{"formula": "Pt₄In₃Tl", "sg": "Fmmm", "xc": "DFT (r2SCAN)", "atomic volume [A^3/atom]": 18.1}
{"formula": "HfSeH₂", "sg": "R3m", "xc": "DFT (r2SCAN)", "atomic volume [A^3/atom]": 12.0}
{"formula": "C6H11Cl3O2", "sg": "P21/c", "case": "at 1 GPa", "experiment": "C6H11Cl3O2 (P21/c) at ambient pressure: volume = 11.18 Å³/atom (203 K, diffraction)", "xc": "rVV10", "atomic volume [A^3/atom]": 9.4}
{"formula": "Nb2TiMo", "sg": "P4/mmm", "xc": "DFT (r2SCAN)", "atomic volume [A^3/atom]": 17.1}
{"formula": "Sc₂Hf₃Fe", "sg": "P6₃/mmc", "xc": "SOGGA", "atomic volume [A^3/atom]": 20.1}
{"formula": "K₃AsP₂", "sg": "C2/c", "xc": "MACE-MPA-0+D3(BJ) (machine-learned potential)", "atomic volume [A^3/atom]": 32.4}
{"formula": "Mg2ScAs2", "sg": "P-3m1", "case": "-1% biaxial strain in the (10-10) plane", "xc": "rVV10", "atomic volume [A^3/atom]": 21.2}
{"formula": "alpha-PbO2-type SnO2", "sg": "Pbcn", "case": "+1.2% uniaxial strain along [001]", "experiment": "unstrained SnO2 (P42/mnm): volume = 11.97 Å³/atom (diffraction)", "xc": "DFT (r2SCAN)", "atomic volume [A^3/atom]": 12.0}
{"formula": "Te₂Se", "sg": "P6₃mc", "case": "+3% uniaxial strain along [0001]", "xc": "r2SCAN+rVV10", "atomic volume [A^3/atom]": 31.2}
{"formula": "ordered CuIn₀.₅Al₀.₅Se₂", "sg": "Aem2", "xc": "DFT (PBEsol)", "atomic volume [A^3/atom]": 22.8}
{"formula": "U₂RhMg₈", "sg": "P4/mmm", "xc": "PET-OMat-S (machine-learned potential)", "atomic volume [A^3/atom]": 23.7}
{"formula": "BaSrMgS₂I₂", "sg": "I4mm", "xc": "hybrid DFT (HSE06)", "atomic volume [A^3/atom]": 30.8}
{"formula": "ordered CuLuSe₁.₇₅S₀.₂₅", "sg": "Imm2", "xc": "DFT (PBEsol)", "atomic volume [A^3/atom]": 24.6}
{"formula": "tetramanganese nitride (Mn₄N)", "sg": "Pm-3m", "case": "-0.8% uniaxial strain along [111]", "experiment": "unstrained Mn4N (Pm-3m): volume = 11.57 Å³/atom (diffraction)", "xc": "hybrid DFT (HSE06)", "remark": "doubtful", "atomic volume [A^3/atom]": 13.5}
{"formula": "Ge5SiC4", "sg": "Imm2", "case": "at 3 GPa", "xc": "GFN1-xTB (tight binding)", "atomic volume [A^3/atom]": 14.3}
{"formula": "silver gallium disulfide (AgGaS₂)", "sg": "P3m1", "experiment": "AgGaS2 (I-42d): volume = 21.30 Å³/atom (diffraction)", "xc": "DFT-LDA", "atomic volume [A^3/atom]": 17.8}
{"formula": "SrPb2As2", "sg": "P-3m1", "xc": "DFT-LDA", "atomic volume [A^3/atom]": 29.2}
{"formula": "Ag₈CuBi₃", "sg": "P3m1", "xc": "DFT (PBEsol)", "atomic volume [A^3/atom]": 20.2}
{"formula": "Lu₃TlC", "sg": "Pm-3m", "xc": "DFT (r2SCAN)", "atomic volume [A^3/atom]": 21.6}
{"formula": "RuSe4", "sg": "C2/m", "xc": "r2SCAN+D3(BJ)", "atomic volume [A^3/atom]": 21.1}
{"formula": "Fe₂Co₅", "sg": "Immm", "xc": "DFT (PBEsol)", "atomic volume [A^3/atom]": 10.6}
{"formula": "ordered Mg₀.₂₅Cd₀.₅Hg₀.₂₅Se", "sg": "P3m1", "xc": "DFT (PBEsol)", "atomic volume [A^3/atom]": 27.9}
{"formula": "CoPd₂PtTe₆", "sg": "R-3", "case": "at 0.5 GPa", "xc": "MACE-MPA-0 (machine-learned potential)", "atomic volume [A^3/atom]": 23.5}
{"formula": "monoclinic NiCo₂Se₄", "xc": "DFT (PBEsol)", "atomic volume [A^3/atom]": 15.6}
{"formula": "NiAgCu2", "sg": "P2/m", "case": "+1% biaxial strain in the (100) plane", "xc": "DFT (r2SCAN)", "atomic volume [A^3/atom]": 12.8}
{"formula": "SrPb4Se4S", "sg": "Immm", "case": "-3% biaxial strain in the (100) plane", "xc": "DFT (PBEsol)", "atomic volume [A^3/atom]": 27.2}
{"formula": "Ti₆InSn", "sg": "Pm-3", "xc": "SevenNet-l3i5 (machine-learned potential)", "atomic volume [A^3/atom]": 18.0}
{"formula": "ordered IrBiTe₀.₂₅S₀.₇₅", "sg": "R3", "xc": "hybrid DFT (HSE06)", "atomic volume [A^3/atom]": 20.4}
{"formula": "V₃Mn₂ReCo₃Pt₃", "sg": "P-1", "case": "+1.5% biaxial strain in the (100) plane", "xc": "DFT (r2SCAN)", "remark": "doubtful", "atomic volume [A^3/atom]": 13.7}
{"formula": "AgBGe₄N₄", "sg": "P-43m", "xc": "BLYP", "atomic volume [A^3/atom]": 33.1}
{"formula": "B2 lead monosulfide", "case": "at 6 GPa", "experiment": "PbS (Fm-3m) at ambient pressure: volume = 25.86 Å³/atom (120 K, diffraction)", "xc": "DFT (r2SCAN)", "atomic volume [A^3/atom]": 22.1}
{"formula": "perovskite-type LaRh₃B", "experiment": "volume = 15.27 Å³/atom (diffraction)", "xc": "CHGNet 0.3.0 (machine-learned potential)", "atomic volume [A^3/atom]": 15.8}